GGA-PBE predicts that In2PSb (R3m) has a volume of 31.3 Å³ per atom.
GGA-PBEsol predicts that δ2-MoN has a volume of 9.9 Å³ per atom. Experiment gives MoN (P63mc) a volume of 10.01 Å³/atom (diffraction).
rev-vdW-DF2 gives B8N7P (Fmm2) a volume of 9.8 Å³ per atom.
SevenNet-l3i5 (machine-learned potential) predicts that calcium zirconium tin oxide (Ca2ZrSnO6) (Pmm2) has a volume of 14.3 Å³ per atom.
GGA-PBEsol gives ZrAg5 intermetallic (F-43m) a volume of 17.9 Å³ per atom.
GGA-PBE predicts that barium tin titanium oxide (Ba2SnTiO6) (Fm-3m) has a volume of 13.9 Å³ per atom.
MACE-MPA-0 (machine-learned potential) predicts that hafnium oxide (HfO2) (P4_2/nmc) (under uniaxial strain of -0.8% in the [100] direction) has a volume of 11.2 Å³ per atom. When unstrained HfO2 (P21/c) is measured, the volume is 11.53 Å³/atom (diffraction).
LDA predicts that titanium nickel silicide (TiNiSi) (F-43m) has a volume of 13.6 Å³ per atom. Measurements on TiNiSi (Pnma) find a volume of 13.19 Å³/atom (diffraction).
GGA-PBEsol gives lanthanum manganese iron silicide (La4MnFe3Si4) (P-4m2) (under biaxial strain of +1.5% in the (110) plane) a volume of 19.7 Å³ per atom.
PBE+D3(BJ) predicts that MoWS3Se (P3m1) has a volume of 17.9 Å³ per atom.
PBEsol+SOC predicts that SnGeSe2 (R-3m) (under biaxial strain of -0.5% in the (0001) plane) has a volume of 23.7 Å³ per atom.
GGA-PBEsol predicts that SnGeO4 (Cmmm) (under biaxial strain of +1% in the (001) plane) has a volume of 10.9 Å³ per atom.
MACE-MPA-0 (machine-learned potential) gives gallium aluminum nitride (Ga2AlN3) (Cm) a volume of 11.4 Å³ per atom.
MACE-MPA-0 (machine-learned potential) gives palladium nickel silicide (PdNi3Si2) (P-3m1) (P = 3 GPa) a volume of 11.6 Å³ per atom.
GGA-PBEsol gives Al4P3As (Pm) (under biaxial strain of +1.5% in the (100) plane) a volume of 21.5 Å³ per atom.
MACE-MPA-0 (machine-learned potential) predicts that GeSb2Te4 (I-4m2) has a volume of 32.1 Å³ per atom.
GGA-PBEsol predicts that GeSi7C8 (P3m1) (+1% uniaxial strain along [0001]) has a volume of 10.6 Å³ per atom.
GGA-PBE gives CoFe intermetallic (P-6m2) (remark: doubtful: a missing or small moment may come from starting with too little spin, or none) a volume of 10.2 Å³ per atom. Experimentally, CoFe (Pm-3m) has a volume of 11.66 Å³/atom (diffraction).
AM05 predicts that Rb2PbCdF6 (P4/mmm) has a volume of 20.3 Å³ per atom.
PET-MAD-S 1.6+D3(BJ) (machine-learned potential) gives Ca2NCl (P-3m1) a volume of 18.7 Å³ per atom.
GFN1-xTB (tight binding) predicts that Ga3Al3P5As (P3m1) has a volume of 22.0 Å³ per atom.
PET-OMat-S+D3(BJ) (machine-learned potential) predicts that barium strontium hafnium oxide (BaSrHf2O6) (P4/mmm) (67% unlike-species pairs, P4/mmm ordering) has a volume of 14.3 Å³ per atom.
SevenNet-l3i5 (machine-learned potential) predicts that barium silver tin sulfide (BaAg2SnS4) (I222) (under biaxial strain of +0.5% in the (001) plane) has a volume of 26.3 Å³ per atom. Experimentally, unstrained BaAg2SnS4 (I222) has a volume of 24.78 Å³/atom (diffraction).
LDA gives WZ InAs (under biaxial strain of +1.2% in the (11-20) plane) a volume of 27.9 Å³ per atom. Experiment gives unstrained InAs (F-43m) a volume of 27.79 Å³/atom (diffraction).
GGA-PBEsol gives strontium magnesium oxide (SrMgO2) (Pnma) a volume of 13.1 Å³ per atom.
PET-MAD-S 1.6 (machine-learned potential) predicts that indium gallium aluminum nitride (InGaAlN3) (P3m1) has a volume of 12.4 Å³ per atom.
MACE-MPA-0 (machine-learned potential) predicts that rock-salt LiCl (Fm-3m) has a volume of 17.4 Å³ per atom. Experimentally, it has a volume of 17.00 Å³/atom (diffraction).
GGA-PBE predicts that Mg6LuSc (P-6m2) has a volume of 24.0 Å³ per atom.
MACE-MPA-0+D3(BJ) (machine-learned potential) gives yttrium erbium vanadium oxide (YErV2O8) (I-4) (under biaxial strain of -1.5% in the (001) plane) a volume of 11.8 Å³ per atom.
r²SCAN predicts that magnesium zinc selenide (MgZnSe2) (P3m1) has a volume of 24.5 Å³ per atom.
GGA-PBE predicts that ZrHfSiGe (Pmmm) has a volume of 18.7 Å³ per atom.
vdW-DF-cx gives Sb2S3 (R-3m) a volume of 24.1 Å³ per atom. As measured, Sb2S3 (Pnma) has a volume of 24.36 Å³/atom (diffraction).